Crystal; Symmetry; Case; Functional; Remark; Result; experiment
orthorhombic CsHO; Cmc2₁, #36; (001) biaxial strain, ε∥ = +3%, ε⊥ = 0; MACE-MPA-0 (machine-learned potential); "doubtful; without LO-TO splitting"; top zone-centre optical mode 3675 cm⁻¹; -
orthorhombic Rb₃K₃OTe₂; Fmm2, #42; -; r²SCAN; -; electron effective mass m* 0.33 m0; -
hexagonal ordered Sn₀.₂₅Si₀.₇₅; P6̄m2, #187; uniaxial strain ∥ [0001]: +1%; r²SCAN; -; average transverse strain -0.159 %; -
rhombohedral Ge₄SnSSe₄; R3m, #160; uniaxial strain ∥ [11̄00]: +1.5%; SCAN+rVV10; -; calculated bandgap energy 0.38 eV; -
InVO4; Cmcm; -; GW (G0W0 from r2SCAN); -; calculated direct gap Eg,dir 5.483 eV; -
TlCdAsCl6; P312; -; MGGAC; -; calculated bandgap energy 3.37 eV; -
KO₃Cl phase II; -; -; HSE06; doubtful: it relaxed to a cell whose proportions differ from the given one's by over 8%; calculated bandgap energy 7.19 eV; KO3Cl (P21/m): band gap = 8.0 eV (reflection and photoemission yield spectra)
monoclinic K₂ZnZrS₄ (potassium zinc zirconium sulfide); P2/m, #10; -; Hartree-Fock; -; average volume per atom 24.9 Å³ per atom; -
IrRh3; Pm-3m; -; AM05; -; calculated bandgap energy 0.00 eV; -
orthorhombic Ba₂SrO₃ (barium strontium oxide); Cmcm, #63; pressurized to 1.5 GPa; PBEsol; -; "min. optical phonon freq. at Γ (imag. as negative) 90.49 cm⁻¹; relative permittivity εr (electronic contribution, averaged over directions) 4.525; n_avg (long-wavelength limit, mean over directions) 2.127"; -
tetragonal AgAuInBS₄; I4̄, #82; -; PET-MAD-S 1.6 (machine-learned potential); -; highest Gamma-point phonon wavenumber of the calculated cell 589.2 cm⁻¹; -
rhombohedral In₂GaAl₂Sb₅ (indium gallium aluminum antimonide); R3m, #160; -; HSE06; -; calculated bandgap energy 0.55 eV; -
FeIr2Rh; I-4m2; at 2 GPa; r²SCAN; -; net magnetic moment μ 0.91 μ_B/atom; -
orthorhombic La-Rh-In compound LaRhIn₂; Cmcm, #63; -; HISS; -; min. optical phonon freq. at Γ (imag. as negative) 77.80 cm⁻¹; -
tetragonal Li₂BaAsP; I4mm, #107; -; PET-OMat-S (machine-learned potential); without LO-TO splitting; top zone-centre optical mode 355 cm⁻¹; -
orthorhombic Li-Ag-Cu compound LiAgCu; Imm2, #44; -; PBEsol; -; "vL (polycrystal) 4.076 km s⁻¹; isotropic aggregate VS 2.002 km s⁻¹; θD from elastic constants 278.9 K"; -
tetragonal W-Cu-Al compound WCuAl₂; I4/mmm, #139; -; PBEsol; -; "C13 125.5 GPa; C33 224.3 GPa; C44 67.02 GPa; ν (Hill average) 0.327; vL (polycrystal) 5.365 km s⁻¹; isotropic aggregate VS 2.720 km s⁻¹"; -
cubic Ca-Pd compound CaPd₇; Fm3̄m, #225; -; GFN1-xTB (tight binding); -; bulk modulus 140 GPa; -
trigonal B₂Al₄N₅As; P3m1, #156; -; HSE06; -; average volume per atom 10.5 Å³ per atom; -
orthorhombic W-Nb-Ru-Ni compound WNbRuNi; Pmmm, #47; -; LDA; -; "DOS near EF (about ±0.2 eV) 0.750 states/eV per atom; mean Fermi speed 4.856 10⁵ m/s"; -
monoclinic ordered In₀.₂₅Ga₀.₇₅P; Pm, #6; pressurized to 3 GPa; HSE06; -; calculated direct gap Eg,dir 1.944 eV; -
tetragonal IrNiSi (iridium nickel silicide); P4₂/mmc, #131; -; PBEsol; -; bulk modulus 233 GPa; -
tetragonal AgInGeTe₄; I4̄, #82; -; PBEsol; -; formation energy -0.11 eV atom⁻¹; -
orthorhombic TiMoN (titanium molybdenum nitride); Imma, #74; -; HSE06; -; formation energy -0.85 eV atom⁻¹; -